First-principles data

DFT-LDA predicts that rock-salt cesium chloride in Fm-3m has an average volume per atom of 38.2 Å3/atom. Measurements on CsCl (Fm-3m) find a volume of 43.24 Å³/atom (diffraction).
GGA-PBEsol gives rhombohedral BVSi<sub>2</sub> in R3m (at 4 gigapascals) an average volume per atom of 11.9 Å3/atom.
PET-OMat-S (machine-learned potential) gives tetragonal Fe<sub>2</sub>Pt<sub>3</sub>Ni<sub>3</sub> in P4mm an average volume per atom of 13.0 Å3/atom.
Tersoff (force field) predicts that hexagonal-diamond Ge in P63/mmc (+2.4% biaxial strain in the (0001) plane) has an average volume per atom of 23.5 Å3/atom. In the lab, unstrained Ge (Fd-3m) shows a volume of 22.63 Å³/atom (diffraction).
r2SCAN meta-GGA gives rhombohedral TiNbCN in R3m an average volume per atom of 10.4 Å3/atom.
r2SCAN meta-GGA predicts that ScOs2 in P63/mmc (+1% uniaxial strain along [1-100]) has an average volume per atom of 16.6 Å3/atom.
GGA-PBE gives tetragonal Li<sub>2</sub>PbGa in P4/mmm an average volume per atom of 19.4 Å3/atom.
GGA-PBEsol predicts that orthorhombic Mn<sub>5</sub>FeSn<sub>2</sub> in Amm2 has an average volume per atom of 13.2 Å3/atom.
GGA-PBEsol predicts that tetragonal LiAg<sub>2</sub>Al<sub>2</sub> in P4/nmm has an average volume per atom of 18.5 Å3/atom.
GGA-PBE predicts that monoclinic Y<sub>2</sub>GeSiO<sub>7</sub> in Cm (ε_[001] = +1.5%, uniaxial) has an average volume per atom of 14.0 Å3/atom.
GGA-PBE predicts that B2 TiPt in Pm-3m has an average volume per atom of 16.1 Å3/atom. When it is measured, the volume is 16.26 Å³/atom (diffraction).
SevenNet-0 (machine-learned potential) gives hexagonal PtFe in P-6m2 an average volume per atom of 14.1 Å3/atom. When PtFe (P4/mmm) is measured, the volume is 13.80 Å³/atom (diffraction).
MACE-MPA-0 (machine-learned potential) predicts that trigonal CdSc<sub>2</sub>Si<sub>2</sub>O<sub>8</sub> in P-3c1 has an average volume per atom of 14.7 Å3/atom.
GGA-PBEsol gives rhombohedral CoNiSi<sub>4</sub> in R-3m ((10-10) in-plane biaxial strain of -0.5%) an average volume per atom of 12.6 Å3/atom.
GGA-PBEsol gives B2 cobalt aluminide in Pm-3m (at 12 gigapascals) an average volume per atom of 10.6 Å3/atom.
PET-OMAD-S (machine-learned potential) predicts that intermetallic Zn₆AlBi in R-3m, no. 166 has an average volume per atom of 17.5 Å3/atom.